First-principles data

* monoclinic Th6As2P3S (No. 12): r2SCAN+rVV10 plasma energy 4.25 eV, r.m.s. Fermi speed 5.72 ×10⁵ m/s, ρ_0λ product 16.7 ×10⁻¹⁶ Ω m², lowest plasma frequency ω_p 3.76 eV, plasma frequency along the direction where it is highest 4.56 eV, ρ_0λ along the best axis 14.9 ×10⁻¹⁶ Ω m²
* triclinic C10H10Cl6OZr (No. 2): r2SCAN+rVV10 E_above_hull 117 meV per atom, E_coh 4.74 eV/atom, theoretical density 1.94 g/cc
* triclinic C15H9BrClF4IO3 (No. 2): r2SCAN+rVV10 absolute value of the nuclear quadrupole coupling constant of bromine 561 MHz, frequency of the uppermost Br NQR line 281 MHz, principal EFG component V_zz at the Cl site 8.26 ×10²¹ V/m², EFG asymmetry parameter η at the Cl site 0.39, absolute value of the nuclear quadrupole coupling constant of chlorine 16.3 MHz, frequency of the uppermost Cl NQR line 8.37 MHz
* orthorhombic BaCaZnP2 (No. 36): r2SCAN+rVV10 hole effective mass along [001] 0.33 m0, hole effective mass along the a axis 0.62 m0, hole effective mass along b 1.8 m0
* tetragonal Be2SeS (No. 122): r2SCAN meta-GGA electron DOS mass m_de 0.73 m0, conduction-band effective DOS at room temperature 1.6e+19 cm^-3, E_CB2 − E_CB1 0.00 eV, effective hole mass 0.68 m0, density-of-states mass m_d* for holes 1.2 m0, 300 K effective density of valence-band states N_V 3.3e+19 cm^-3
* ivsite (Na3(HSO4)(SO4)): r2SCAN meta-GGA elastic stiffness C44 20.0 GPa, elastic stiffness C55 16.2 GPa, elastic stiffness C66 21.8 GPa, elastic stiffness C15 -2.0 GPa, elastic stiffness C25 -0.9 GPa, elastic stiffness C35 2.3 GPa
* tetragonal Ni5InTe (No. 123): r2SCAN meta-GGA mean atomic volume 14.0 A^3/atom
* monoclinic YMg11Zn (No. 12): r2SCAN meta-GGA enthalpy of formation -0.05 eV/atom
* monoclinic BaPdNpTe3 (No. 11): r2SCAN+rVV10 Ba 5p orbital occupancy per atom 6.0, band center ε_5p − E_F of occupied Ba states -13.65 eV, Pd 4d orbital occupancy per atom 9.4, band center ε_4d − E_F of occupied Pd states -2.60 eV, Np 6d orbital occupancy per atom 2.1, Np 5f orbital occupancy per atom 4.2
* rhombohedral SrIr2PdGa4 (No. 166): r2SCAN meta-GGA hyperbolic bandwidth 0.00 eV, mean interband ε″ (800–2500 nm) 28
* tetragonal YSc2Ru (No. 123): r2SCAN meta-GGA small-sphere absorption in water over the 400–700 nm range 19 μm²/μm³, small-sphere absorption in water over the 700–1350 nm range 5.8 μm²/μm³
* monoclinic Ag2HfAs2O6 (No. 12): r2SCAN meta-GGA minimum As–O interatomic distance 1.69 Å, minimum Hf–O interatomic distance 2.03 Å, minimum Ag–O interatomic distance 2.33 Å
* monoclinic Ag3Br2Cl4 (No. 12): r2SCAN+rVV10 electron effective mass at 19° from the normal to the ab plane 0.91 m0, electron effective mass along [010] 3.0 m0, electron effective mass along a direction 19° from [100] 17 m0
* triclinic BaCu2(PO4)2 (No. 2): HSE06 hybrid DFT computed smallest direct band-gap energy E_g,dir 3.97 eV
* CuAlBr4 (P-42c): r2SCAN+rVV10 absolute value of the nuclear quadrupole coupling constant of aluminum 0.615 MHz, frequency of the uppermost Al NQR line 0.163 MHz, principal EFG component V_zz at the Br site 25.6 ×10²¹ V/m², EFG asymmetry parameter η at the Br site 0.81, absolute value of the nuclear quadrupole coupling constant of bromine 191 MHz, frequency of the uppermost Br NQR line 106 MHz
* monoclinic Hg2TcBr8 (No. 12): r2SCAN+rVV10 enthalpy of formation -0.53 eV/atom
* orthorhombic Nb6Mo5Al (No. 71): r2SCAN meta-GGA elastic stiffness C44 69.1 GPa, elastic stiffness C55 94.5 GPa, elastic stiffness C66 68.0 GPa
* orthorhombic dilithium peroxide (No. 62): GW (G0W0@r2SCAN) computed smallest direct band-gap energy E_g,dir 7.28 eV, VBM quasiparticle weight Z 0.80, renormalisation factor Z at the conduction-band minimum 0.82 [lab value: Li2O2 (P63/mmc): optical gap = 3.0 eV (powder, 295 K, UV/Vis diffuse reflectance)]
* triclinic SrCuW2O8 (No. 2): r2SCAN meta-GGA electron DOS mass m_de 9.0 m0, conduction-band effective DOS at room temperature 6.7e+20 cm^-3, ΔE to next CB (same spin) 1.94 eV, effective hole mass 2.2 m0, density-of-states mass m_d* for holes 5.0 m0, 300 K effective density of valence-band states N_V 2.8e+20 cm^-3
* tetragonal MoRu4Ga3 (No. 139): r2SCAN meta-GGA Im ε_inter at ħω = 0.5 eV 9.2, Im ε_inter at ħω = 0.75 eV 7.8, Im ε_inter at ħω = 1 eV 18, Im ε_inter at ħω = 1.25 eV 29, Im ε_inter at ħω = 1.5 eV 27, Im ε_inter at ħω = 2 eV 26
* tetragonal NiPd6In (No. 123): r2SCAN meta-GGA average Bader volume of Ni 11.3 Å3, average Bader volume of Pd 15.8 Å3, average Bader volume of In 14.4 Å3
* triclinic TlAuVCl6 (No. 1): r2SCAN+U+rVV10 vanadium 3d band centre (filled states only, valence band top at zero) -2.86 eV, Cl 3p orbital occupancy per atom 5.4, chlorine 3p band centre (filled states only, valence band top at zero) -2.67 eV
* orthorhombic CaAg5Zn7 (No. 44): r2SCAN meta-GGA spectral reflectance R(λ) at 450 nm 74 %, spectral reflectance R(λ) at 550 nm 81 %, spectral reflectance R(λ) at 633 nm 86 %, spectral reflectance R(λ) at 650 nm 86 %
* monoclinic KNaCo2Cl6 (No. 15): r2SCAN+U+rVV10 mean atomic spin moment of cobalt including its induced spin density 3 μB